Relaxed structures from a DFT study of BAs (F-43m) with Mg on 1.56% of the B sites (5.7×10²⁰ cm⁻³); periodic array of neutral dopants, at the undoped r2SCAN lattice

They can include metastable forms, forms that only their symmetry keeps from distorting, and reference structures, such as a clean host or a free molecule. Many lattices were held, and may come from another functional.

A doped cell (64 As, 63 B and 1 Mg atoms), relaxed in r2SCAN on the undoped crystal's lattice:
128
Lattice="0 9.5689 9.5689 9.5689 0 9.5689 9.5689 9.5689 0" pbc="T T T"
Mg 0 0 0
B 2.435 2.435 0.011
B 4.784 4.784 -0.001
B 7.134 7.134 0.011
As 3.613 3.613 1.192
As 5.956 5.956 1.192
As 1.353 1.353 1.353
As 8.216 8.216 1.353
B 2.435 0.011 2.435
B 0.011 2.435 2.435
B 9.558 7.134 2.435
B 7.134 9.558 2.435
As 3.613 1.192 3.613
As 1.192 3.613 3.613
As 5.981 3.587 3.587
As 3.587 5.981 3.587
As 8.377 5.956 3.613
As 5.956 8.377 3.613
As 10.763 8.375 3.589
As 8.375 10.763 3.589
B 4.784 -0.001 4.784
B -0.001 4.784 4.784
B 4.784 4.784 4.784
B 9.57 4.784 4.784
B 7.177 7.177 4.787
B 11.959 7.178 4.785
B 4.784 9.57 4.784
B 9.569 9.569 4.786
B 7.178 11.959 4.785
B 11.961 11.961 4.787
As 5.956 1.192 5.956
As 3.587 3.587 5.981
As 8.377 3.613 5.956
As 1.192 5.956 5.956
As 5.981 5.981 5.981
As 10.765 5.98 5.98
As 3.613 8.377 5.956
As 8.373 8.373 5.982
As 13.157 8.373 5.98
As 5.98 10.765 5.98
As 10.765 10.765 5.982
As 8.373 13.157 5.98
B 7.134 0.011 7.134
B 9.558 2.435 7.134
B 0.011 7.134 7.134
B 2.435 9.558 7.134
B 7.177 4.787 7.177
B 11.959 4.785 7.178
B 4.787 7.177 7.177
B 9.569 7.177 7.177
B 14.353 7.178 7.178
B 7.177 9.569 7.177
B 11.961 9.569 7.177
B 4.785 11.959 7.178
B 9.569 11.961 7.177
B 14.351 11.961 7.177
B 7.178 14.353 7.178
B 11.961 14.351 7.177
As 8.216 1.353 8.216
As 1.353 8.216 8.216
As 5.956 3.613 8.377
As 10.763 3.589 8.375
As 3.613 5.956 8.377
As 8.373 5.982 8.373
As 13.157 5.98 8.373
As 5.982 8.373 8.373
As 10.765 8.372 8.372
As 15.548 8.375 8.375
As 3.589 10.763 8.375
As 8.372 10.765 8.372
As 13.156 10.765 8.373
As 5.98 13.157 8.373
As 10.765 13.156 8.373
As 8.375 15.548 8.375
B 7.134 2.435 9.558
B 4.784 4.784 9.57
B 9.569 4.786 9.569
B 2.435 7.134 9.558
B 7.177 7.177 9.569
B 11.961 7.177 9.569
B 4.786 9.569 9.569
B 9.569 9.569 9.569
B 14.352 9.569 9.569
B 7.177 11.961 9.569
B 11.961 11.961 9.569
B 9.569 14.352 9.569
As 8.375 3.589 10.763
As 5.98 5.98 10.765
As 10.765 5.982 10.765
As 3.589 8.375 10.763
As 8.372 8.372 10.765
As 13.156 8.373 10.765
As 5.982 10.765 10.765
As 10.765 10.765 10.765
As 15.548 10.763 10.763
As 8.373 13.156 10.765
As 13.157 13.157 10.765
As 10.763 15.548 10.763
B 7.178 4.785 11.959
B 11.961 4.787 11.961
B 4.785 7.178 11.959
B 9.569 7.177 11.961
B 14.351 7.177 11.961
B 7.177 9.569 11.961
B 11.961 9.569 11.961
B 4.787 11.961 11.961
B 9.569 11.961 11.961
B 14.353 11.959 11.959
B 7.177 14.351 11.961
B 11.959 14.353 11.959
As 8.373 5.98 13.157
As 5.98 8.373 13.157
As 10.765 8.373 13.156
As 8.373 10.765 13.156
As 13.157 10.765 13.157
As 10.765 13.157 13.157
As 15.551 13.156 13.156
As 13.156 15.551 13.156
B 7.178 7.178 14.353
B 11.961 7.177 14.351
B 9.569 9.569 14.352
B 7.177 11.961 14.351
B 11.959 11.959 14.353
B 14.353 14.353 14.353
As 8.375 8.375 15.548
As 10.763 10.763 15.548
As 13.156 13.156 15.551
As 15.551 15.551 15.551
